* CuZn2AlSe4 [I-42m, tetragonal]: HSE06 calculated band-gap energy 2.24 eV
* InS [I4/mmm]: HSE06 calculated band-gap energy 0.62 eV [experiment: InS (orthorhombic, Pnnm): band gap = 2.07 eV (4.2 K)]
* GeSeS [P21/c, monoclinic]: DD-r2SCANH with spin-orbit coupling calculated band-gap energy 3.21 eV
* Ga2BiP [I-42d, tetragonal]: HSE06 calculated band-gap energy 0.44 eV
* Bi16Sc15MoO48 [R3, rhombohedral]: r2SCAN calculated band-gap energy 1.35 eV
* KBiS2 [R-3m, rhombohedral]: r2SCAN calculated band-gap energy 1.79 eV [experiment: band gap = 1.55 eV (powder, diffuse reflectance)]
* LiAsF6 [R-3, rhombohedral]: HSE06 calculated band-gap energy 8.41 eV
* CdBeS2 [I-42d, tetragonal]: HSE06 calculated band-gap energy 3.52 eV
* CsU3O9 [P6/mmm, hexagonal]: HSE06 calculated band-gap energy 0.00 eV
* HgAlSbTe [R3m, rhombohedral]: DD-RSH-CAM with spin-orbit coupling calculated band-gap energy 0.86 eV
* MgZn2-type ZrTc2: PBEsol calculated band-gap energy 0.00 eV [experiment: band gap = 0 eV (C14, a metal, no gap)]
* YTe3 [Cmcm, orthorhombic]: HSE06 calculated band-gap energy 0.00 eV
* Mg4ZnSe5 [P3m1, trigonal]: an optimally tuned hybrid with spin-orbit coupling calculated band-gap energy 3.76 eV
* Sr2ScTaO6 [P21/c]: HSE06 calculated band-gap energy 5.14 eV
* NaCuO [I4/mmm, tetragonal]: HSE06 calculated band-gap energy 2.68 eV
* In2BiSe [I41/amd, tetragonal]: HSE06 calculated band-gap energy 0.00 eV
* Hf8Sn7O32N [Fmmm]: r2SCANh calculated band-gap energy 0.42 eV
* Zn8TeSe7 [F-43m]: G0W0 with spin-orbit coupling calculated band-gap energy 2.28 eV
* Nd2Ga2Sb [R-3m, rhombohedral]: r2SCAN (remark: 4f levels left out) calculated band-gap energy 0.00 eV
* ScFe2BC [Cmcm, orthorhombic]: r2SCAN calculated band-gap energy 0.00 eV
* MnGeO3 [C2/c, monoclinic]: r2SCAN+U+rVV10 calculated band-gap energy 1.56 eV
* Ag2CuSnS4 [I-42m, tetragonal]: r2SCAN+rVV10 calculated band-gap energy 0.00 eV
* ZnGaPS [R3m, rhombohedral]: G0W0 with spin-orbit coupling calculated band-gap energy 3.00 eV
* Mg31PtC48 [Cm, monoclinic]: HSE06 calculated band-gap energy 2.05 eV